First-principles data

At the DFT-LDA level, zinc monoselenide (No. 186) (on the lattice of ZnS) (remark: without LO-TO splitting) shows a highest Γ-point phonon frequency of 298 1/cm. In the lab, unstrained ZnSe (zinc blende, F-43m) shows a highest zone-centre phonon of 205 cm⁻¹ (powder, 300 K, Raman scattering).
According to DFT (PBE), TiNbMo2 (C2/m) (+4.5% shear strain between [001] and [010]) (remark: without LO-TO splitting) has a highest Γ-point phonon frequency of 253 1/cm.
At the DFT (PBE) level, CdMgS2 (No. 166) (+1.5% biaxial strain in the (0001) plane) (remark: without LO-TO splitting) shows a highest Γ-point phonon frequency of 266 1/cm.
According to PET-OMAD-S+D3(BJ) (machine-learned potential), B2Al2P3As (No. 38) (remark: without LO-TO splitting) has a highest Γ-point phonon frequency of 662 1/cm.
According to DFT (PBEsol), SnSiS4 (No. 82) (remark: without LO-TO splitting) has a highest Γ-point phonon frequency of 524 1/cm.
According to PET-MAD-S 1.6 (machine-learned potential), Au4InBi (R3) (-1.5% uniaxial strain along [0001]) (remark: without LO-TO splitting) has a highest Γ-point phonon frequency of 169 1/cm.
At the DFT (PBE) level, B2 GaCo (No. 221) (-3.6% uniaxial strain along [110], other dimensions held) (remark: without LO-TO splitting) shows a highest Γ-point phonon frequency of 270 1/cm.
At the MACE-MPA-0 (machine-learned potential) level, YPbPS (P4/mmm) (-3% biaxial strain in the (001) plane) (remark: without LO-TO splitting) shows a highest Γ-point phonon frequency of 219 1/cm.
According to DFT (PBEsol), PtRu (No. 123) (+1.6% biaxial strain in the (001) plane, other dimensions held) (remark: without LO-TO splitting) has a highest Γ-point phonon frequency of 194 1/cm.
At the MACE-MPA-0 (machine-learned potential) level, AlTa6SiC4 (No. 187) (remark: without LO-TO splitting) shows a highest Γ-point phonon frequency of 579 1/cm.
At the rigid-ion Morse (force field) level, GeSiO4 (No. 65) (+2% uniaxial strain along [001]) (remark: without LO-TO splitting) shows a highest Γ-point phonon frequency of 996 1/cm.
At the DFT (PBEsol) level, wurtzite gallium mononitride (No. 186) (+1% biaxial strain in the (0001) plane, other dimensions held) (remark: without LO-TO splitting) shows a highest Γ-point phonon frequency of 663 1/cm. In experiments on unstrained GaN (P63mc), the highest zone-centre phonon is 692 cm⁻¹ (300 K, inelastic x-ray scattering).